- Ti5MoRu4 [P4/mmm], +3% shear, axes [001] and [110]: DFT-HSE06 electronic density of states near the Fermi level (within about 0.2 eV) 0.365 states/eV per atom, strain energy per atom 2.804 meV/atom, τ 2.262 GPa
- Lu2C3N6 [C2/m]: DFT-HSE06 avg. NN distance at the Lu site (7 neighbors) 2.391 Å
- C5H7N11O6 [P-1]: r2SCAN+D3(BJ) electron effective mass m* 4.53 m_0
- YSeF [P63/mmc]: r2SCANh theoretical lowest direct bandgap 3.698 eV
- MgAgCd2Te4 [Ama2]: SOGGA theoretical energy band gap 0.00 eV
- In3Ga2P5 [R-3m]: DFT-PBEsol E_f -0.03 eV atom⁻¹
- Rh5Ag [Cmmm]: DFT-PBEsol E_f 0.19 eV atom⁻¹
- YCu2BiO2Se2 [Cm]: DFT-HSE06 energy relative to the P4mm ordering 3.714 meV/atom
- MoNi2Cu [I4/mmm]: DFT-r2SCAN electronic density of states near the Fermi level (within about 0.2 eV) 1.122 states/eV per atom, mean magnitude of the group velocity on the Fermi surface 1.964 10⁵ m/s
- Tl2SiSTe2 [I4mm]: DFT-PBEsol crystal density 6.662 g cm⁻³, mean nearest-neighbour (NN) spacing 2.689 Å, lattice parameter a 4.076 Å, length of lattice vector c 21.73 Å, d_avg (Tl site to first-shell neighbours) 3.105 Å
- W3Nb3Pt2 [Pmm2]: PET-OMat-S (machine-learned potential) wavenumber of the lowest-lying optical phonon at the Brillouin zone centre (negative if imaginary) 77.18 1/cm
- Cd2MnPN4 [Fmm2]: WC (remark: doubtful: it includes the strain energy of another functional's geometry) E_f -0.33 eV atom⁻¹
- Ga2TeSe4 [I4/m], +2% uniaxial strain along [001]: DFT (LDA) hole eff. mass (directional harmonic avg.) 1.108 m_0
- CsScSSe [R3m]: DFT (LDA) electron effective mass m* 0.46 m_0
- Pt3In [I4/mmm], +1.6% axial strain in the [110] direction: DFT (LDA) cell volume per atom 15.9 A^3/atom [measured: unstrained Pt3In (Pm-3m): volume = 15.86 Å³/atom (diffraction)]
- VPdS2 [P-6m2]: DFT-r2SCAN single-crystal elastic constant C13 66.65 GPa, single-crystal elastic constant C33 456.7 GPa, single-crystal elastic constant C44 31.81 GPa, isotropic Poisson ratio (VRH) 0.296, polycrystalline longitudinal elastic wave velocity vl 5.769 km/s, vt (polycrystal) 3.105 km/s